Y<sub>3</sub>NiCd<sub>2</sub> [P-3m1] by MACE-MPA-0 (machine-learned potential) (remark: without LO-TO splitting) -> top optical phonon 147 cm⁻¹
BaMg2AgSi [I4mm], +2% biaxial strain in the (001) plane by DFT-PBEsol -> energy relative to the unstrained cell 4.017 meV/atom, mean in-plane stress, positive in tension 1.367 GPa
AgCdAlTe<sub>3</sub> [Cm] by DFT (r2SCAN) (remark: doubtful) -> hole mass (harmonic mean over directions) 0.637 m_e
MgCo<sub>2</sub>In [P4/mmm] by MACE-MPA-0 (machine-learned potential) -> lowest optical phonon at the zone centre (negative if imaginary) 82.24 cm⁻¹
dichromium carbide (Cr<sub>2</sub>C) [Fddd], biaxially strained by -4.5% in the (001) plane, cell otherwise fixed by DFT (r2SCAN) -> mean distance to the nearest neighbour 2.046 Å, shortest distance from C to its first shell of neighbours 2.011 Å, longest distance from C to its first shell of neighbours 2.114 Å
Al<sub>7</sub>Mn<sub>2</sub> [C2/m] by DFT (r2SCAN) -> volume 14.3 Å³ per atom
AlW<sub>3</sub> [Immm] by DFT-PBEsol -> volume 15.4 Å³ per atom
PbBi<sub>2</sub>Te<sub>2</sub>Se<sub>2</sub> [P2/m] by r2SCAN+rVV10 -> hole mass (harmonic mean over directions) 0.212 m_e
Sc<sub>2</sub>GeTe [P3m1] by MACE-MPA-0 (machine-learned potential) -> energy of formation -0.93 eV per atom
In2O6BrCl [R3m] by r2SCAN0+SOC -> theoretical band gap 5.07 eV
Hf2Mg2C [R-3m], on the lattice of Hf2In2C by DFT (LDA) -> density of states within about 0.2 eV of the Fermi level 0.436 states/eV per atom
Fe<sub>2</sub>WCSn [P4/mmm], (001) in-plane biaxial strain of +1% by PET-OMat-S (machine-learned potential) -> energy relative to the unstrained cell 3.006 meV/atom, mean in-plane stress, positive in tension 3.588 GPa
CrMn<sub>2</sub>Pt [Fm-3m], in the CrMn<sub>2</sub>Co lattice by vdW-DF-C09 (remark: doubtful) -> density of states within about 0.2 eV of the Fermi level 1.161 states/eV per atom, mean Fermi velocity 2.066 10⁵ m/s, spin polarisation near the Fermi level 13.48 %, largest spin moment on one atom 3.118 μB
SnCd<sub>3</sub>Se<sub>4</sub> [Fmmm] by PET-OMat-S (machine-learned potential) -> volume 24.6 Å³ per atom
AgCuHgSiSe<sub>4</sub> [I-4] by hybrid DFT (HSE06) -> theoretical band gap 0.94 eV
Ta<sub>4</sub>SnC<sub>2</sub>Se [P-6m2] by DFT (LDA) -> density of states within about 0.2 eV of the Fermi level 0.380 states/eV per atom
Hf6C [P-31m] by WC -> theoretical band gap 0.00 eV
CaPt<sub>2</sub>GaPb [P4/nmm], biaxially strained by -2.4% in the (001) plane, cell otherwise fixed by DFT (r2SCAN) -> mean distance to the nearest neighbour 2.720 Å, shortest distance from Ga to its first shell of neighbours 2.516 Å, longest distance from Ga to its first shell of neighbours 2.516 Å
B5PBi2Sb2 [Imm2] by PET-OMAD-S (machine-learned potential) -> volume 17.2 Å³ per atom
Mn<sub>2</sub>Au<sub>3</sub> [I4/mmm], (001) in-plane biaxial strain of +2% by DFT-PBEsol -> net moment 1.61 μB per atom
Au<sub>2</sub>Bi<sub>3</sub> [P6<sub>3</sub>/mmc] by PET-OMat-S (machine-learned potential) -> bulk modulus 72 GPa
AgIn<sub>3</sub>Sb<sub>2</sub>Te<sub>2</sub> [P-4m2] by B3LYP -> theoretical band gap 0.76 eV
KLiZnTe2 [I-4m2] by PET-OMAD-S (machine-learned potential) -> volume 27.5 Å³ per atom
chromium(II) diphosphate (Cr<sub>2</sub>P<sub>2</sub>O<sub>7</sub>) [P2<sub>1</sub>/c] by PET-OMat-S (machine-learned potential) -> volume 12.1 Å³ per atom [experiment: Cr2P2O7 (C2/c): volume 11.83 Å³/atom (140 K, diffraction)]
Sn4AlC2Se [P-6m2] by PET-MAD-S 1.6 (machine-learned potential) -> energy of formation 0.71 eV per atom
Au3Pd [I4/mmm] by EAM (force field) -> shear modulus (Hill average) 32.78 GPa, Young's modulus (Hill average) 92.48 GPa, elastic constant C11 197.7 GPa, elastic constant C12 161.7 GPa, elastic constant C13 160.3 GPa, elastic constant C33 193.2 GPa
BaMgO<sub>2</sub> [P4/nmm] by SevenNet-l3i5 (machine-learned potential) -> lowest optical phonon at the zone centre (negative if imaginary) 76.37 cm⁻¹
Hg3PI3 [Pm], on the lattice of Hg3AsI3 by DFT (r2SCAN) -> mean distance to the nearest neighbour 2.663 Å, mean distance from the P site to its 4 nearest neighbours 2.487 Å
MgHg2S3 [Cc], +2.4% uniaxial strain along [010], other dimensions held by DFT-PBEsol -> theoretical band gap 0.54 eV
V<sub>2</sub>NbGa<sub>2</sub> [P4/mbm] by DFT-PBEsol -> lowest optical phonon at the zone centre (negative if imaginary) 86.72 cm⁻¹
Sr<sub>2</sub>Pt<sub>3</sub>AuGa<sub>4</sub> [P-4m2], (001) in-plane biaxial strain of -1% by DFT (r2SCAN) -> lattice constant a 4.434 Å, lattice constant c 10.23 Å, density 10.20 g/cm³, mean distance to the nearest neighbour 2.711 Å, shortest distance from Pt to its first shell of neighbours 2.522 Å, longest distance from Pt to its first shell of neighbours 2.572 Å
Hf3Co2Ni3 [P-62m] by hybrid DFT (HSE06) -> theoretical band gap 0.00 eV